## LaZnPO (R-3m)
PBEsol results
remark: without LO-TO splitting
highest phonon wavenumber at q = 0 (without LO–TO splitting): 412 cm⁻¹

## LaAg2Al2 (I4/mmm), -0.75% equibiaxial strain in (110)
PBEsol results
remark: without LO-TO splitting
highest phonon wavenumber at q = 0 (without LO–TO splitting): 351 cm⁻¹

## Cd2Ni3Si (R-3m)
LDA results
remark: without LO-TO splitting
highest phonon wavenumber at q = 0 (without LO–TO splitting): 426 cm⁻¹

## cubic perovskite CsMgCl3 (Pm-3m), at 2 GPa
PBEsol results
remark: without LO-TO splitting
highest phonon wavenumber at q = 0 (without LO–TO splitting): 287 cm⁻¹

## CdHg2ZnTe4 (R3m)
PBEsol results
remark: without LO-TO splitting
highest phonon wavenumber at q = 0 (without LO–TO splitting): 179 cm⁻¹

## LiCd2InS4 (I-42m)
SevenNet-0 (machine-learned potential) results
remark: without LO-TO splitting
highest phonon wavenumber at q = 0 (without LO–TO splitting): 290 cm⁻¹

## coesite (silica), +2.4% equibiaxial strain in (100)
PBEsol results
remark: without LO-TO splitting
highest phonon wavenumber at q = 0 (without LO–TO splitting): 1153 cm⁻¹
experiment: unstrained SiO2 (P42/mnm): highest zone-centre phonon = 966.2 cm⁻¹ (Raman)

## VSi2 (Fddd), -1.5% biaxial strain in the (100) plane
PBEsol results
remark: without LO-TO splitting
highest phonon wavenumber at q = 0 (without LO–TO splitting): 501 cm⁻¹

## cupric oxide (P4_2/mmc), under uniaxial strain of -2.4% in the [100] direction
PBEsol results
remark: without LO-TO splitting
highest phonon wavenumber at q = 0 (without LO–TO splitting): 538 cm⁻¹
experiment: unstrained CuO (monoclinic (tenorite), C2/c): highest zone-centre phonon = 625 cm⁻¹ (powder, 300 K, Raman spectroscopy)

## ZnPdP (F-43m)
HSE06 results
remark: without LO-TO splitting
highest phonon wavenumber at q = 0 (without LO–TO splitting): 218 cm⁻¹

## SrCaSb (I4/mmm), under 8 GPa
PBEsol results
remark: without LO-TO splitting
highest phonon wavenumber at q = 0 (without LO–TO splitting): 245 cm⁻¹

## LaZrPO6 (P312)
PBEsol results
remark: without LO-TO splitting
highest phonon wavenumber at q = 0 (without LO–TO splitting): 726 cm⁻¹